DFT results

HSE12 run on LiSrP (space group P4/nmm), neutral Sr vacancy, 24-atom cell (remark: doubtful: the moment doesn't fit the electron count, so bands are partly filled on this k-mesh) finished: theoretical maximum bandgap in the neighbourhood of the Fermi energy = 1.892 eV, theoretical E_gap (HOMO-LUMO) = 0.000 eV, net spin magnetization integrated over the cell = 1 μB, largest single-site spin moment (m_max) = 0.159 μB
HSE06 hybrid DFT run on ilmenite-type magnesium metasilicate, Ta atom occupying a Mg lattice site, 1 in every 8 substituted finished: theoretical maximum bandgap in the neighbourhood of the Fermi energy = 4.937 eV, theoretical E_gap (HOMO-LUMO) = 2.529 eV, net spin magnetization integrated over the cell = 3 μB, largest single-site spin moment (m_max) = 1.996 μB [experiment: undoped MgSiO3 (enstatite, Pbca): band gap 8.8 eV (300 K, normal-incidence specular reflectance)]
RS-DDH+SOC run on AgGaBr2I2 (space group #1) finished: theoretical maximum bandgap in the neighbourhood of the Fermi energy = 4.663 eV, theoretical E_gap (HOMO-LUMO) = 4.663 eV
M08-SO run on Ga2Te3 (space group I41md) finished: theoretical maximum bandgap in the neighbourhood of the Fermi energy = 3.489 eV, theoretical E_gap (HOMO-LUMO) = 3.489 eV [experiment: Ga2Te3 (F-43m): band gap 1.3 eV]
r2SCAN meta-GGA run on KAcCl4 (space group #123), Na atom occupying a K lattice site, 25% Na doping finished: theoretical maximum bandgap in the neighbourhood of the Fermi energy = 5.040 eV, theoretical E_gap (HOMO-LUMO) = 5.040 eV
r2SCAN+rVV10 run on Sr3VN3 (space group #63), neutral Sr monovacancy (site 1 of 2), 28-atom simulation cell finished: theoretical maximum bandgap in the neighbourhood of the Fermi energy = 0.500 eV, theoretical E_gap (HOMO-LUMO) = 0.223 eV
DFT-LDA run on AgCrO3F (space group #12), S atom occupying an O lattice site (1-fold site), 1 in every 12 substituted finished: theoretical maximum bandgap in the neighbourhood of the Fermi energy = 1.042 eV, theoretical E_gap (HOMO-LUMO) = 1.042 eV
HSE06 hybrid DFT run on CdHgSSe (space group #8) finished: theoretical maximum bandgap in the neighbourhood of the Fermi energy = 0.766 eV, theoretical E_gap (HOMO-LUMO) = 0.766 eV
DD-RSH-CAM run on fergusonite lutetium niobate (space group #15), Sc atom occupying a Lu lattice site, 1 in every 4 substituted finished: theoretical maximum bandgap in the neighbourhood of the Fermi energy = 6.272 eV, theoretical E_gap (HOMO-LUMO) = 6.272 eV
B3LYP run on Cd3In2O6 (space group #160), P atom occupying an O lattice site (site 3 of 6), 5.56% P doping finished: theoretical maximum bandgap in the neighbourhood of the Fermi energy = 1.179 eV, theoretical E_gap (HOMO-LUMO) = 1.179 eV, net spin magnetization integrated over the cell = 1 μB, largest single-site spin moment (m_max) = 0.419 μB
HSE06 hybrid DFT run on In2S2Se (space group I41md), Po substituting for S, 1 in 16 finished: theoretical maximum bandgap in the neighbourhood of the Fermi energy = 2.373 eV, theoretical E_gap (HOMO-LUMO) = 2.373 eV
DFT-LDA run on MgZn3S4 (space group P3m1), neutral Zn vacancy (site 5 of 6), 48-atom cell (remark: doubtful: the moment doesn't fit the electron count, so bands are partly filled on this k-mesh) finished: theoretical maximum bandgap in the neighbourhood of the Fermi energy = 1.731 eV, theoretical E_gap (HOMO-LUMO) = 0.000 eV [experiment: Zn0.75Mg0.25S (alloy, P63mc): band gap 3.95 eV (film, 300 K, optical transmission)]